CdPb4STe4 in R-3m by HSE12 → computed smallest direct gap 1.231 eV, hole mass (harmonic mean over directions) 0.251 m_e
Zr2Y2O7(010) in C2/m, 9.4 Å thick film by hybrid DFT (HSE06) → computed smallest direct gap 5.234 eV
RhLiRb2H6(11-20) in P-3m1, 11.8 Å thick film by DFT (r2SCAN) → computed smallest direct gap 3.124 eV
TiHf4SSe9 in Cm by HSEsol → computed smallest direct gap 0.843 eV
Ga3B2NP4 in R3m by HISS+SOC → computed smallest direct gap 0.801 eV, hole mass (harmonic mean over directions) 0.311 m_e
YBO2Se(100) in Cmc21, 8.4 Å thick film by hybrid DFT (HSE06) → computed smallest direct gap 3.645 eV
SnCdO2(110) in P21/m, 8.3 Å thick film by DFT (PBEsol) → computed smallest direct gap 1.356 eV
NbRbCl6(11-20) in R-3, 14.1 Å thick film by hybrid DFT (HSE06) → computed smallest direct gap 3.429 eV
Ga5P3As2 in Imm2, (010) surface, 9.8 Å film by hybrid DFT (HSE06) → computed smallest direct gap 2.283 eV; vs observed: GaP0.6As0.4 (alloy, F-43m): smallest direct gap 2.16 eV (polycrystal, 1e+17 carriers per cm³, 300 K, electroreflectance)
Sr5N2S2 in C2/m, (010) surface, 4.9 Å film by HISS → computed smallest direct gap 2.096 eV
Ca2AlGeAs in P21/m by hybrid DFT (HSE06) → computed smallest direct gap 0.343 eV
ZnCd2SeTe2 in I-4m2 by hybrid DFT (HSE06) → computed smallest direct gap 1.472 eV
HgC4N2H4Br2(100) in C2/m, 11.9 Å thick film by HSE12s → computed smallest direct gap 3.437 eV
pyrite-type PbO2 in Pa-3, (001) surface, 5.4 Å film by hybrid DFT (HSE06) → computed smallest direct gap 1.595 eV
AlGa2InO6 in R-3 by TM → computed smallest direct gap 3.056 eV
GaAgSTe(010) in Cc, 12.7 Å thick film by DFT (PBEsol) → computed smallest direct gap 1.314 eV
Sr4O3F2 in C2/m by hybrid DFT (HSE06) → computed smallest direct gap 4.716 eV
ordered Rb2Se0.5Te0.5 in R-3m by N12-SX → computed smallest direct gap 2.624 eV
SiSb2Te4 in R-3m, freestanding sheet, 1L by optPBE-vdW → computed smallest direct gap 0.805 eV
AgBaI3 in C2/m by DFT (r2SCAN) → computed smallest direct gap 3.265 eV
Fr2Zn2Te3 in C2/m by HSE12s → computed smallest direct gap 1.381 eV
Ga3Ba(10-11) in P63/mmc, 3.6 Å thick film by HISS+SOC → computed smallest direct gap 0.547 eV
GeO2(010) in Pna21, 10.8 Å thick film by DFT (r2SCAN) → computed smallest direct gap 2.887 eV; vs observed: bulk GeO2 (rutile, P42/mnm): band gap 4.68 eV (10 K, optical absorption)
Ra2GeO4 in I4/mmm by DFT (PBEsol) → computed smallest direct gap 2.588 eV
GaBiO4 in Cmmm by HSE12 → computed smallest direct gap 1.236 eV
MgBaO2(100) in P4/nmm, 7.8 Å thick film by HISS → computed smallest direct gap 4.472 eV
Zn4HgS3Se2(010) in Imm2, 7.9 Å thick film by HISS+SOC → computed smallest direct gap 2.876 eV
AlB2PAs2 in Imm2, (100) surface, 3.5 Å film by hybrid DFT (HSE06) → computed smallest direct gap 2.408 eV
Sn2Pb2SSe3(110) in P4mm, 6.0 Å thick film by DFT (PBEsol) → computed smallest direct gap 0.919 eV
MoZnN2(11-20) in P63mc, 5.8 Å thick film by hybrid DFT (HSE06) → computed smallest direct gap 0.524 eV
ZrSrO3(001) in C2/c, 11.1 Å thick film by rVV10 → computed smallest direct gap 3.278 eV
InAl4As3Sb2 in Cm, (010) surface, 4.2 Å film by MS-B86bl → computed smallest direct gap 1.946 eV